Simulation summary

Task: estimate the PBEsol result for cubic SrB6 (strontium boride) (Pm-3m, No. 221) (lattice fixed to that of CaB6).
Answer: average nearest-neighbor distance ⟨dNN⟩ 1.864 Å and mean Sr-site bond distance (CN = 24) 3.037 Å

Q: What does r2SCAN+D3(BJ) give for monoclinic InSb3S3Te3 (Pm, No. 6) (remark: doubtful: the gap is so narrow that the bands may be inverted)?
A: The me* is 0.31 m_e.

Task: estimate the PET-OMat-S (machine-learned potential) result for rhombohedral RhCo2CuAl4 (R-3m, No. 166).
Answer: Hill-averaged shear modulus GH 54.24 GPa, E_VRH 146.1 GPa, elastic stiffness c11 275.5 GPa, elastic stiffness c12 113.7 GPa, elastic stiffness c13 85.42 GPa and elastic stiffness c33 305.9 GPa

Task: estimate the r²SCAN result for tetragonal Na4TeO5 (I4, No. 79) (under biaxial strain of +0.5% in the (110) plane).
Answer: V/N 12.7 Å3/atom
Experimentally, unstrained Na4TeO5 (P-1) has a volume of 11.88 Å³/atom (diffraction).

Q: What does optB88-vdW give for La2Ni2O5 (Pbam)?
A: The D(E) averaged from about 0.4 eV below to about 0.4 eV above EF is 0.497 states/eV per atom.

Task: estimate the r²SCAN result for tetragonal TiWRu3Co3 (P-4m2, No. 115).
Answer: D(E) averaged from about 0.2 eV below to about 0.2 eV above EF 0.999 states/eV per atom

Task: estimate the MACE-MPA-0 (machine-learned potential) result for trigonal NaLi2AcP2 (P-3m1, No. 164).
Answer: Hill-averaged shear modulus GH 37.06 GPa, E_VRH 89.58 GPa, elastic stiffness c11 109.5 GPa, elastic stiffness c12 25.30 GPa, elastic stiffness c13 30.62 GPa and elastic stiffness c33 74.68 GPa

Q: What does vdW-DF2 give for Nb2Co2GaBi (I-42d)?
A: The theoretical energy gap is 0.79 eV.

Task: estimate the PBEsol result for Sr4Ca2SnGeSe8 (C2/m).
Answer: V/N 27.4 Å3/atom

Task: estimate the GW (G₀W₀@PBE) result for perovskite cadmium metatitanate (Pnma, No. 62) (ε_[001] = +0.8%, uniaxial).
Answer: theoretical energy gap 3.60 eV
Experiment gives unstrained CdTiO3 (Pnma) a band gap of 2.8 eV (powder, diffuse reflectance).

Task: estimate the MEAM (force field) result for orthorhombic Cr3FeCo4 (Fmm2, No. 42).
Answer: V/N 11.4 Å3/atom

Task: estimate the PBE+U result for tetragonal Ba5Ni2VO10 (I4/mmm, No. 139).
Answer: ΔEf -2.28 eV atom⁻¹

Task: estimate the PBEsol result for hexagonal NbO (niobium(II) oxide) (P-6m2, No. 187).
Answer: ΔEf -1.57 eV atom⁻¹
In the lab, NbO (Pm-3m) shows a formation enthalpy of -419.7 kJ/mol, or -2.175 eV/atom (298 K, Kubaschewski thermochemical tables).

Q: What does r²SCAN give for tetragonal MnCdNi2 (I4/mmm, No. 139)?
A: The D(E) averaged from about 0.4 eV below to about 0.4 eV above EF is 0.346 states/eV per atom, the largest on-site spin moment is 4.001 μB and the orbital part of the moment on the most strongly magnetic element is 0.013 μB.

Q: What does PBEsol give for cubic KSbF6 (potassium antimony hexafluoride) (Fm-3m, No. 225)?
A: The V/N is 23.2 Å3/atom.

Q: What does SCAN give for trigonal TiRu2MoN4 (P-3m1, No. 164) (lattice fixed to that of CrRu2MoN4)?
A: The D(E) averaged from about 0.2 eV below to about 0.2 eV above EF is 0.737 states/eV per atom.

Task: estimate the mTASK result for BaLaNO (R3m) (-2.4% biaxial strain in the (0001) plane, other dimensions held).
Answer: theoretical Eg^dir 1.911 eV

Task: estimate the GFN1-xTB (tight binding) result for hexagonal NbS2 (niobium(IV) sulfide) (P-6m2, No. 187) (at 3 GPa) (remark: doubtful: it relaxed to a cell whose proportions differ from the given one's by over 8%).
Answer: theoretical energy gap 0.00 eV
When NbS2 (phase not stated) at ambient pressure is measured, the band gap is 0 eV (a metal, no gap).

Task: estimate the r²SCAN result for trigonal Pd2Au2Sn (P3m1, No. 156).
Answer: theoretical energy gap 0.00 eV

Q: What does G0W0+BSE give for cubic HfSiO4 (hafnium(IV) silicate) (F-43m, No. 216) (ε_[110] = +2.4%, uniaxial)?
A: The binding energy of the first direct exciton is 1.256 eV and the BSE refractive index at 589 nm is 1.584.

Q: What does r²SCAN give for orthorhombic Ba2AuN (Cmcm, No. 63)?
A: The theoretical energy gap is 0.00 eV.

Task: estimate the PBEsol result for UFe2P2 (P4/nmm).
Answer: theoretical energy gap 0.00 eV

Task: estimate the HSE06+D3(BJ) result for Sc2Bi2Sb2Te9 (Cm) (at 2 GPa).
Answer: theoretical Eg^dir 1.017 eV

Task: estimate the HSE06 result for monoclinic CuAg2NbS3Te (Cm, No. 8) (Cm atomic arrangement with 50% mixed pairs).
Answer: theoretical energy gap 2.25 eV

Task: estimate the HSE06 result for trigonal Ti3CoPt2Si3 (P3m1, No. 156).
Answer: theoretical energy gap 0.00 eV

Q: What does LDA (VWN) give for TaSe2 (R3m) (at 6 GPa)?
A: The D(E) averaged from about 0.2 eV below to about 0.2 eV above EF is 0.777 states/eV per atom and the mean magnitude of the group velocity on the Fermi surface is 2.960 10⁵ m/s.

Task: estimate the r²SCAN result for Cs2NpI6 (Fm-3m) (remark: doubtful; without LO-TO splitting).
Answer: highest phonon wavenumber at q = 0 (without LO–TO splitting) 148 cm⁻¹

Q: What does HSEsol give for tetragonal Au5PbGe (P4/mmm, No. 123)?
A: The frequency of the lowest Γ-point optical mode (negative values denote imaginary frequencies) is 24.85 cm⁻¹.

Task: estimate the TM result for monoclinic Nb2MoAl12 (Cm, No. 8) (ε_[010] = +1%, uniaxial).
Answer: D(E) averaged from about 0.4 eV below to about 0.4 eV above EF 0.450 states/eV per atom

Q: What does HSE12s give for FeCo3Si2 (C2/m) (at 5 GPa)?
A: The theoretical energy gap is 0.00 eV.

Q: What does HSE06+D3(BJ) give for triclinic C8H9NSe (P-1, No. 2) (remark: doubtful: the cell isn't fully relaxed; without LO-TO splitting)?
A: The highest phonon wavenumber at q = 0 (without LO–TO splitting) is 3269 cm⁻¹.

Q: What does r²SCAN give for trigonal ordered Hg0.375Zn0.625S0.75Se0.25 (P3m1, No. 156) (remark: doubtful: the gap is so narrow that the bands may be inverted)?
A: The direction-averaged hole mass mh (harmonic mean) is 0.282 m_e.